DFT results

compound, symmetry, case, theory, remark, highest optical phonon frequency at Γ [cm-1], measured
WSiC2, P63mc, -, r2SCAN meta-GGA, without LO-TO splitting, 786, -
MoWS4, P-6m2, +2% biaxial strain in the (0001) plane, PBE+D3(BJ), without LO-TO splitting, 458, -
Cd2SSe, No. 115, +1% uniaxial strain parallel to [100], PBEsol+D3, without LO-TO splitting, 271, -
Ba2OTe, No. 166, "(11-20) plane strained biaxially by +1.5%, remaining dimensions unchanged", DFT (PBE), without LO-TO splitting, 205, -
GeSi3, No. 160, "(0001) plane strained biaxially by +1.5%, remaining dimensions unchanged", DFT-LDA, without LO-TO splitting, 484, "Si0.75Ge0.25 (diamond-type random alloy, Fd-3m): highest zone-centre phonon = 502 cm⁻¹ (film, 300 K, Raman scattering)"
NbAs, No. 109, -, DFT-LDA, without LO-TO splitting, 270, "highest zone-centre phonon = 268 cm⁻¹ (at room temperature, by Raman spectroscopy, on a single crystal)"
Al3InP4, No. 215, -, PBE+D3, without LO-TO splitting, 426, -
Ga5AlSb6, No. 8, -, PET-OMat-S (machine-learned potential), without LO-TO splitting, 304, -
cinnabar (HgS), P3221, "-2.25% biaxial strain in the (10-10) plane, other dimensions held", PBEsol+D3(BJ), without LO-TO splitting, 311, unstrained HgS (P3121): highest zone-centre phonon = 342 cm⁻¹ (Raman and infrared spectroscopy)
SnCSi2O8, Cmmm, -, r2SCAN meta-GGA, without LO-TO splitting, 973, -
CaSe, Fm-3m, on the lattice of PbSe, DFT-LDA, without LO-TO splitting, 145, "unstrained CaSe (Fm-3m): highest zone-centre phonon = 168 cm⁻¹ (single crystal, infrared reflection)"
ScBN2, No. 160, -, DFT (PBEsol), without LO-TO splitting, 978, -